Calculated properties

Cs2Cu3ZrF12 (space group R-3m) by PET-OMat-S (machine-learned potential) → cell volume per atom 18 Å^3/atom; vs expt.: volume = 16.79 Å³/atom (292 K, diffraction)
PtTa₄C₄Sn (space group P3m1, No. 156), at 3 GPa by LAK → near-Fermi-level density of states (DOS, window half-width ≈ 0.2 eV) 0.550 states/eV per atom
WNbS₂Te₂, ultrathin sheet by MACE-MPA-0 (machine-learned potential) → E_f -0.6 eV/atom
alpha-SnO, -2.25% biaxial strain parallel to (001) by PBE+D3(BJ) → out-of-plane strain normal to (001) 1.410 %
NaBiZr₂O₆ (space group R3, No. 146), -1% biaxial strain parallel to (101̄0) by HSE06@PBE → computed Eg^dir 4.405 eV
body-centered tetragonal ZnO by GW (G0W0@PBE) → computed band gap Eg 1.9 eV; vs expt.: ZnO (P63mc): band gap = 3.37 eV (300 K)
In₂GaP₃ (space group P3m1, No. 156) by GGA-PBEsol → elastic stiffness c33 141.1 GPa, elastic stiffness c44 32.33 GPa
LiMgF3 (space group Pm-3m) by r²SCAN → min. optical phonon freq. at Γ (imag. as negative) -236.7 cm⁻¹, average high-frequency dielectric constant 2.238, isotropically averaged refractive index n(λ → ∞) 1.496, ne − no 0.000
Fe₃NiB₂ (space group Fmm2, No. 42) by AM05 → near-Fermi-level density of states (DOS, window half-width ≈ 0.2 eV) 0.742 states/eV per atom, spin polarisation near the Fermi level -19.74 %, maximum spin magnetic moment on a single atom 2.003 μB
Li₂InSn (space group Fm3̄m, No. 225), at 4 GPa by r²SCAN (remark: doubtful) → ⟨vF⟩ 12.60 10⁵ m/s
cubic perovskite BaTiO₃ by GGA-PBE → Poisson's ratio (Voigt–Reuss–Hill average) 0.224, polycrystalline P-wave velocity 7.241 km s⁻¹, polycrystalline transverse sound velocity 4.318 km s⁻¹, θD from elastic constants 604.3 K; vs expt.: BaTiO3 (P4mm): Poisson's ratio = 0.31 (polycrystal), longitudinal speed of sound = 5.5 km/s, transverse speed of sound = 2.9 km/s
LaOs3Si2 (space group P6/mmm), -1% uniaxial strain along [11-20] by GGA-PBEsol → cell volume per atom 17 Å^3/atom
HfZrSi₂O₈ (space group I4̄m2, No. 119) by GGA-PBE → mass density 5.625 g/cm³, mean nearest-neighbour (NN) spacing 1.730 Å, a 6.666 Å, cell parameter along the c axis 6.030 Å, average of the 8 shortest interatomic distances from the Zr site 2.213 Å
NiAs-type PtSn (space group P6₃/mmc, No. 194), uniaxially strained by +2% along [11̄00], zero transverse strain by GGA-PBEsol → near-Fermi-level density of states (DOS, window half-width ≈ 0.2 eV) 0.376 states/eV per atom, ⟨vF⟩ 9.579 10⁵ m/s, strain energy per atom 4.531 meV per atom, applied uniaxial stress (σ > 0 for tension) 3.582 GPa
Ga3AlP2Sb2 (space group P3m1) by PW91 → near-Fermi-level density of states (DOS, window half-width ≈ 0.2 eV) 0.051 states/eV per atom
Mn₂Fe₂CoNi₃ (space group P4mm, No. 99), at 5 GPa by GGA-PBEsol (remark: doubtful) → total magnetic moment per atom 1.0 μB per atom
HfZrMo2Si2 (space group Pmc21), +0.8% biaxial strain in the (001) plane by DFT-LDA → near-Fermi-level density of states (DOS, window half-width ≈ 0.4 eV) 0.489 states/eV per atom
Sr₂ZrRuO₆ (space group I4/m, No. 87), [100] axis strained uniaxially by +3.6% by rev-vdW-DF2 → total magnetic moment per atom 0.2 μB per atom
GeSiCSn (space group Cm), +1.5% biaxial strain in the (001) plane, other dimensions held by DFT-LDA → near-Fermi-level density of states (DOS, window half-width ≈ 0.2 eV) 0.275 states/eV per atom
Pb₂ScTaO₆ (space group Amm2, No. 38) by r²SCAN (remark: doubtful) → conduction-band effective mass 0.37 mₑ
Li₂GaAlO₄ (space group C222₁, No. 20) by GGA-PBE → a 7.457 Å, b 7.528 Å, cell parameter along the c axis 6.362 Å, mass density 3.247 g/cm³, mean nearest-neighbour (NN) spacing 1.834 Å, smallest first-neighbour distance of lithium 1.950 Å
ZrS₂ (space group Pca2₁, No. 29) by GFN1-xTB (tight binding) → ΔE relative to P21/c 0.93 meV per atom
Zn8Se7Te (space group R3m) by PET-OMat-S (machine-learned potential) → E_f -0.7 eV/atom
CdTeMoO6 (space group P-421m), +1% biaxial strain in the (001) plane by PBE+D3(BJ) → cell volume per atom 14 Å^3/atom; vs expt.: unstrained CdTeMoO6 (P-421m): volume = 14.07 Å³/atom (293 K, diffraction)
BaPbSr₂Hf₄O₁₂ (space group I4/mmm, No. 139) by PBE0@PBE → computed band gap Eg 5.6 eV
GdYBr₆, ultrathin sheet, both in-plane lattice constants changed by +0.5% by GGA-PBE → mean nearest-neighbour (NN) spacing 2.822 Å, thickness excluding van der Waals radii 3.239 Å, smallest first-neighbour distance of bromine 2.818 Å, maximum distance from Br to its first-shell neighbors 2.850 Å
L12 Ni₃Pt (space group Pm3̄m, No. 221), +2.25% biaxial strain parallel to (001) by MEAM (force field) → cell volume per atom 12 Å^3/atom
NbReTe₄ (space group P6̄m2, No. 187) by rev-vdW-DF2 → a 3.652 Å, cell parameter along the c axis 13.45 Å, mass density 8.441 g/cm³, mean nearest-neighbour (NN) spacing 2.754 Å
SrLa (space group P6̄m2, No. 187) by MS2 (remark: doubtful: it includes the strain energy of another functional's geometry) → ΔE relative to Cmmm -19.33 meV per atom
ordered GaP₀.₂₅As₀.₇₅ (space group R3m, No. 160) by PW91 → conduction-band effective mass 0.03 mₑ; vs expt.: GaP0.25As0.75 (alloy, F-43m): electron mass = 0.15 m_e (5.7e+18 carriers per cm³, 300 K, n-type, reflectivity and Faraday rotation)
Pb₂SnHfO₆ (space group R3m, No. 160) by PBE0 → computed Eg^dir 5.148 eV
alpha-Ti, +1% biaxial strain parallel to (0001) by r²SCAN → cell volume per atom 18 Å^3/atom; vs expt.: unstrained Ti (P63/mmc): volume = 17.66 Å³/atom (diffraction)